Task: estimate the r2SCAN result for orthorhombic AgAlSnS4 (space group Imma).
Answer: compression modulus 79 GPa

Task: estimate the r²SCAN+rVV10 result for trigonal La2PI2 (space group P-3m1).
Answer: compression modulus 28 GPa

Task: estimate the r2SCAN result for hexagonal LiAuC2 (space group P-6m2).
Answer: compression modulus 56 GPa

Task: estimate the r2SCAN result for rhombohedral Li2CdSi (space group R-3m).
Answer: compression modulus 51 GPa

Task: estimate the r2SCAN result for tetragonal RbAgPd2O4 (space group I4/mmm).
Answer: compression modulus 110 GPa

Q: What does r2SCAN give for tetragonal Heusler Pt2MnGa?
A: The compression modulus is 191 GPa.

Task: estimate the r2SCAN result for monoclinic Ca2Ni2B (space group C2/c).
Answer: compression modulus 59 GPa

Q: What does r2SCAN give for orthorhombic YPtSi (space group Pnma)?
A: The compression modulus is 140 GPa.

Task: estimate the r2SCAN result for monoclinic TlCa2BiO6 (space group P21/c).
Answer: compression modulus 124 GPa

Q: What does r2SCAN give for orthorhombic LuCoC2 (space group Amm2)?
A: The compression modulus is 189 GPa.

Q: What does r2SCAN give for tetragonal Na5Au12 (space group I-4m2)?
A: The compression modulus is 83 GPa.

Task: estimate the r2SCAN result for LaSc(BO3)2 (space group R-3) (no spin).
Answer: compression modulus 144 GPa

Q: What does PBE give for hexagonal InGaO3 (space group P63/mmc)?
A: The compression modulus is 169 GPa.

Task: estimate the PBE result for orthorhombic Zr3Cu4Si4 (space group Immm).
Answer: compression modulus 147 GPa

Task: estimate the r2SCAN result for rock-salt VC (space group Fm-3m).
Answer: compression modulus 323 GPa

Task: estimate the r2SCAN result for orthorhombic LaGdSb4 (space group Cmc21).
Answer: compression modulus 57 GPa

Q: What does r2SCAN give for hexagonal LiScTl (space group P-6m2)?
A: The compression modulus is 55 GPa.

Task: estimate the PBE result for tetragonal EuNi2P2 (space group I4/mmm).
Answer: compression modulus 114 GPa
In the lab, EuNi2P2 (I4/mmm) shows a bulk modulus of 147.9 GPa (high-pressure powder XRD).

Q: What does r2SCAN give for NiAs-type CrTe (space group P63/mmc)?
A: The compression modulus is 65 GPa.
In experiments on CrTe (P63/mmc), the bulk modulus is 45.2 GPa.

Task: estimate the r²SCAN+rVV10 result for RbCeTe2 (space group R-3m).
Answer: compression modulus 29 GPa

Task: estimate the r²SCAN+rVV10 result for trigonal K3Sc(PO4)2 (space group P-3).
Answer: compression modulus 69 GPa

Task: estimate the r²SCAN+U result for λ-MnO2.
Answer: compression modulus 112 GPa
In the lab, MnO2 (phase not stated) shows a bulk modulus of 340 GPa (polycrystal, adiabatic, Birch-Murnaghan fit, initial density 4.31 g/cm3, shock-wave Hugoniot).

Task: estimate the r2SCAN result for hexagonal SrBeSi (space group P63/mmc).
Answer: compression modulus 59 GPa

Task: estimate the r2SCAN result for monoclinic Os2SbAsTe2 (space group P21).
Answer: compression modulus 137 GPa

Task: estimate the r2SCAN result for AcIn3 (space group Pm-3m).
Answer: compression modulus 49 GPa

Task: estimate the r2SCAN result for wolframite-type ScTaO4.
Answer: compression modulus 190 GPa

Q: What does PBE give for tetragonal Mo5CoB4 (space group P4/m)?
A: The compression modulus is 298 GPa.

Q: What does PBE give for tetragonal YBi2O4Br (space group P4/mmm)?
A: The compression modulus is 65 GPa.

Task: estimate the PBE result for orthorhombic LiC (space group Immm).
Answer: compression modulus 42 GPa
Experimentally, it has a bulk modulus of 39 GPa (powder, synchrotron XRD in a diamond anvil cell).

Task: estimate the PBE result for tetragonal CsNa5O3 (space group P4/nmm).
Answer: compression modulus 13 GPa

Q: What does r2SCAN give for shortite Na2Ca2(CO3)3?
A: The compression modulus is 68 GPa.
Measurements on it find a bulk modulus of 56.6 GPa (single crystal, single-crystal X-ray diffraction to 14 GPa).

Task: estimate the r²SCAN+rVV10 result for monoclinic Tl2Pt3Se2S2 (space group P2/m).
Answer: compression modulus 64 GPa